- MoSi2-type PdTi₂: r2SCAN meta-GGA r2SCAN electron-phonon resistivity at room temperature in the lowest-resistivity direction 13.86 uOhm cm
- LiSiC₂ in P-3m1, gap: HSE06, wavelength: 589, thickness: 500: r2SCAN with independent particles and HSE06's gap, at long wavelengths static refractive index in the independent-particle approximation 2.30, long-wavelength birefringence in the independent-particle approximation 0.231
- Ta₂CaO₆ in P-31m: r2SCAN, on the structure from r2SCAN, of the electrons alone, at long wavelengths n (r²SCAN) 1.992, r²SCAN-calculated refractive index anisotropy Δn 0.331
- NaRb₃Si₂O₆ in Pc: a learned potential, harmonic, on a structure that the potential relaxed and DFT didn't lowest zone-center optical phonon frequency (MLIP, imaginary shown as negative) -34 1/cm, MLIP highest zone-center phonon frequency without the non-analytical correction 1101 1/cm, lowest phonon frequency at cell-doubling wavevectors from a machine-learning potential (negative if imaginary) -47 1/cm, largest imaginary phonon frequency from a machine-learning potential (given as negative, 0 if none) -47 1/cm, maximum phonon frequency (machine-learning potential) 1106 1/cm
- NaCs₂SbS₄ in I-42m: r2SCAN+rVV10 frequency of the softest optical mode at the Brillouin-zone center 41 1/cm, highest Γ-point phonon frequency including LO–TO splitting 385 1/cm, mean wavenumber of the polar vibrational modes 73 1/cm
- RuFe₂Tc₃Ge₂ in P-4m2: r2SCAN meta-GGA calculated density 10.13 g/cm3, energy relative to competing phases 10 meV per atom, atomisation energy per atom 5.40 eV per atom, D(EF) 0.65 per eV per atom
- AgNaH₂S₂ in P3m1: r2SCAN meta-GGA ΔEf -0.4 eV per atom
- SrGeS₂ in P2₁/m, temperature: 300: Boltzmann equation in PBEsol mean κL at room temperature (BTE, PBEsol) 4.25 W m-1 K-1
- AuRaO₂ in P4/mmm: r2SCAN+rVV10 atomic volume 18 Å^3/atom
- double perovskite WZnCa₂O₆: r2SCAN, averaged at 300 K direction-averaged hole mass 2.24 m₀
- HfRb₂F₆ in P-3m1: HSE06 hybrid DFT ΔEf -3.6 eV per atom
- CrGeTe₃ in R-3: r2SCAN+rVV10 atomic volume 28 Å^3/atom; vs experiment: volume 27.36 Å³/atom (270 K, diffraction)
- SbOCl in Pnma: r2SCAN+D4 ΔEf -1.3 eV per atom; vs experiment: SbOCl (P21/c): formation enthalpy -374 kJ/mol (single crystal, 298 K)
- Cs₂O₂ in Immm: r2SCAN with independent particles and HSE06's gap, where absorption reaches 1 per μm (remark: by direct transitions alone, 0.48 eV above the indirect gap) photon energy at α = 1 × 10⁴ cm⁻¹ 3.62 eV
- corundum-type Ti₂O₃: DFT (PBEsol) calculated electronic band gap 0.0 eV; vs experiment: band gap 0.2 eV (corundum, 298 K)
- ScY₄Si₃ in P-31m, wavelength: 633, thickness: 10: r2SCAN, from the optical spectrum free-carrier plasma frequency ωp 1.77 eV